Simulation summary

CdLi₂GeS₄ in Pmn2₁, No. 31; revPBE; average volume per atom: 23 A^3/atom [experiment: volume = 21.10 Å³/atom (296 K, diffraction)]
intermetallic ZrIrSn in P6̄2c, No. 190; r2SCANh; average volume per atom: 19 A^3/atom [experiment: ZrIrSn (P-62m): volume = 18.88 Å³/atom (diffraction)]
stannite copper cadmium tin selenide; LAK; average volume per atom: 26 A^3/atom [experiment: volume = 24.26 Å³/atom (diffraction)]
BaSn₂S₅ (barium tin sulfide) in Pccn, No. 56; SCAN; average volume per atom: 26 A^3/atom [experiment: volume = 25.21 Å³/atom (293 K, diffraction)]
CsCl-type RuTi; r2SCAN-L; average volume per atom: 15 A^3/atom [experiment: volume = 14.47 Å³/atom (diffraction)]
NaInTe₂O₆ in Pbca, No. 61; B3LYP; average volume per atom: 16 A^3/atom [experiment: volume = 14.96 Å³/atom (298 K, diffraction)]
titanium trisulfide (TiS₃) in P2₁/m, No. 11; vdW-DF2; average volume per atom: 21 A^3/atom [experiment: volume = 18.12 Å³/atom (293 K, diffraction)]
intermetallic CeIn₃ in Pm3̄m, No. 221; rVV10; average volume per atom: 27 A^3/atom [experiment: volume = 25.80 Å³/atom (diffraction)]